We ran GGA-PBE on tetragonal Br4 Cl1 I3 In4 Tl4 in I4mm, No. 107 and found that its V/N is 35.6 Å³/atom. When an AlB2-type TiB2(11-20) slab (9.1 Å thick layer) is calculated with SevenNet-0 (machine-learned potential), the surface energy γ is 3.33 J/m2. We ran GGA-PBE on a tetragonal Ga1 Li1 S2(1 1 0) slab in I-42d, No. 122 (8.0 Å thick layer) and found that its theoretical Eg is 2.75 eV. Experiment gives Ga1 Li1 S2 (Pna21) an optical gap of 4.02 eV (at 80 K, from a Tauc plot of absorption, on a single crystal). When a V_N^{×} center (next to 2 Hf and 4 Zr) in triclinic Hf1 N2 Zr1 in P-1, No. 2 (32 atoms per supercell, pure elements as reference) is calculated with rev-vdW-DF2 (remark: doubtful: it includes the strain energy of another functional's geometry), the E_form is 3.72 eV. We ran r²SCAN on trigonal Cr1 Se1 Te1 in P3m1, No. 156 (remark: doubtful: it includes the strain energy of another functional's geometry) and found that its ΔEf is -0.51 eV atom⁻¹. When a C49 TiSi2(0 0 1) slab in Cmcm, No. 63 (8.9 Å thick layer) is calculated with GGA-PBEsol, the theoretical Eg is 0.00 eV. In the lab, bulk TiSi2 (C49, Cmcm) shows a band gap of 0 eV (metallic, no gap). We ran GGA-PBE on the (11-20) surface of NaLuS2 in R-3m (7.7 Å film) (remark: doubtful: it includes the strain energy of another functional's geometry) and found that its surface energy γ is 0.86 J/m2. When a Ba_i^{×} center in tetragonal Ba1 O6 Pb1 Ti2 in I4mm, No. 107 (simulation box of 30 atoms) is calculated with DFT-LDA (remark: doubtful), the net magnetic moment of the simulation cell (spin only) is 0.196 μ_B and the maximum local spin moment is 0.041 μ_B. We ran HSE on monoclinic Al4 C2 O1 S1 in Pm, No. 6 and found that its theoretical Eg is 0.95 eV. We ran r²SCAN on an orthorhombic PtSi(0 0 1) slab in Pnma, No. 62 (15.0 Å thick layer) and found that its E_vac − EF is 4.87 eV. Experimentally, PtSi (Pnma) has a work function of 4.97 eV. We ran AM05 on a 2D sheet of monoclinic S6 Sn2 Ti1 in C2/m, No. 12 (1L) and found that its theoretical smallest direct gap is 0.919 eV. When a C_N center (next to 3 Mo and 3 W) in trigonal Mo3 N4 W1 in P-3m1, No. 164 (substitution level 1/16) is calculated with PET-OMat-S (machine-learned potential), the substitution energy E_sub is 0.29 eV.